Simulation summary

Ti₃Co₃GeSi₂ (P-62m); SevenNet-0 (machine-learned potential); bulk modulus 179 GPa
simple cubic bismuth (Pm-3m); DFT-LDA; bulk modulus 55 GPa; vs observed: Bi (I, R-3m): bulk modulus = 31.5 GPa
ThB₂C (R-3m); MACE-MPA-0 (machine-learned potential); bulk modulus 194 GPa
B2 NiAl (Pm-3m); r²SCAN; bulk modulus 185 GPa; vs observed: bulk modulus = 158 GPa